Compound; Space group; System; Theory; Remark; Result; measured
CsNiI3; P63/mmc; -; r²SCAN+rVV10; -; "E_AFM − E_FM at the same geometry -18.6 meV per magnetic atom; Δ(E_↑↓ − E_↑↑) per 1% increase in cell volume 1.59 meV per magnetic atom; ferromagnetic moment size normalised to that in the antiparallel configuration 1.01; relative volume difference between parallel and antiparallel spin alignments (parallel minus antiparallel) 0.78 %; percentage loss of antiferromagnetic stabilisation energy (vs FM) under 1% tensile volumetric strain 8.6 %; stabilisation energy of antiparallel over parallel spin order on the same fixed structure 19 meV per magnetic atom"; -
Y2NiAs2; P6_3/mmc, hexagonal; -; r2SCAN; -; magnetic moment per atom 0.00 μ_B/atom; -
Mo2O5; Fddd, orthorhombic; -; r²SCAN+U; -; magnetic moment per atom 0.00 μ_B/atom; -
K2MnCrO4; Pc, monoclinic; -; r²SCAN+U; -; "largest atomic magnetic moment 3.94 μB; spontaneous magnetization 0.27 T; magnetic energy difference ΔE = E_other − E_FM (lowest-energy other order) -29 meV per magnetic atom"; -
Cs2LiAgH4; F-43m; -; HSE06; -; heat of formation -0.18 eV per atom; -
V2Bi; I4/mmm; -; r2SCAN; -; "volumetric mass density 8.80 g cm⁻³; ΔE vs. competing phases -44 meV per atom; atomisation energy per atom 3.92 eV per atom; electronic density of states at the Fermi level N(E_F) 0.38 per eV per atom"; -
K2CoVO5; P2_1, monoclinic; -; r²SCAN+U; -; computed E_g^dir 1.74 eV; -
KRh2P2; I4/mmm, tetragonal; -; r2SCAN; -; "volumetric mass density 5.09 g cm⁻³; atomisation energy per atom 4.55 eV per atom; electronic density of states at the Fermi level N(E_F) 0.27 per eV per atom"; -
Ag2Te4IBr; C2, monoclinic; -; r²SCAN+rVV10; -; "volumetric mass density 5.85 g cm⁻³; ΔE vs. competing phases 44 meV per atom; atomisation energy per atom 2.56 eV per atom"; -
Na5Ag2F8; Immm, orthorhombic; -; r2SCAN; -; "largest atomic magnetic moment 0.41 μB; Fermi-level spin polarization magnitude 65 %"; -
Sr2SbTeI5; C2/m, monoclinic; -; HSE06; -; computed E_g^dir 1.87 eV; -
BaSi2O5; Pmn2_1, orthorhombic; -; G0W0 with the Bethe-Salpeter equation (from r²SCAN); -; "lowest G₀W₀-BSE excitation energy at Q = 0 7.21 eV; computed excitonic binding energy entering the optical bandgap 0.90 eV"; -
NaInSe2; R-3m, rhombohedral; -; HSE06; -; V/N 24.1 A^3/atom; volume 23.79 Å³/atom (diffraction)
BaMnO2; P4_12_12, tetragonal; -; r2SCAN; -; "max. AM spin splitting 0.08 eV; average AM spin splitting 0.011 eV; energy of the lowest non-altermagnetic order relative to the lowest altermagnetic order 3.4 meV per magnetic atom"; -
Sr3GdMn2O8; Amm2; -; r2SCAN; the magnetic order is undecided; magnetic moment per atom 0.00 μ_B/atom; -
Li3Ni4MnO8; C2/m, monoclinic; double counting: following, kelvin: 600; PBEsol+DMFT at 600 K; -; percentage of magnetic-ion-derived states at the poorer edge of the DMFT gap E_g, reported as 0 if E_g is zero or set by a wide band 0.0 %; -
SbBO4; Cmcm, orthorhombic; -; r2SCAN; -; "volumetric mass density 5.46 g cm⁻³; ΔE vs. competing phases 68 meV per atom; atomisation energy per atom 5.17 eV per atom"; -
LiLaO2; I4_1/amd, tetragonal; -; r²SCAN+rVV10; -; V/N 15.8 A^3/atom; -
WMo2Se6; Cmcm, orthorhombic; -; r²SCAN+D4; -; magnetic moment per atom 0.00 μ_B/atom; -
Ni2In-type SrF2; P63/mmc; -; G0W0 with spin-orbit coupling; -; computed band gap 10.28 eV; -
InCrSe2; P6_3/mmc, hexagonal; -; r2SCAN; -; "volumetric mass density 5.94 g cm⁻³; ΔE vs. competing phases 63 meV per atom; atomisation energy per atom 3.38 eV per atom; electronic density of states at the Fermi level N(E_F) 0.22 per eV per atom"; -
antiperovskite Cr3SnN; -; -; PBE; -; magnetic moment per atom 0.00 μ_B/atom; -
Al2TeS2; Cmc2_1, orthorhombic; -; HSEsol; -; magnetic moment per atom 0.00 μ_B/atom; -
TiCl3; C2/m, monoclinic; -; r²SCAN+rVV10; -; magnetic moment per atom 0.25 μ_B/atom; -